First-principles data

Crystal  Space group  System  Method  Volume per atom [Å³/atom]  experiment
SnOS  P4/nmm  -  LDA  15.3  -
KAg₂PS₄  I4̄2m  -  PET-MAD-S 1.6 (machine-learned potential)  22.7  volume = 22.56 Å³/atom (diffraction)
PtPdGeSi  Pmn2₁  -  MACE-MPA-0 (machine-learned potential)  15.7  -
MnFeNi  Imm2  -2.4% biaxial strain in the (001) plane  MACE-MPA-0 (machine-learned potential)  10.9  -
Pt₂CoNi₂Al₅  C2/m  -  PBEsol  12.7  -
6H-RbNiF₃  -  -  PBE+U  14.7  volume = 14.10 Å³/atom (diffraction)
La₃Co₁₃B₂  P6/mmm  -  PBE  13.5  -
Co₂PtNi₂  R3m  -  PBEsol  11.6  -